Computed values

[PET-MAD-S 1.6 (machine-learned potential)] CsPd2F5 in Imma, (001) biaxial strain, ε = +1.5%: mean atomic volume = 17.6 Å^3/atom; vs observed: unstrained CsPd2F5 (Imma): volume 17.03 Å³/atom (diffraction)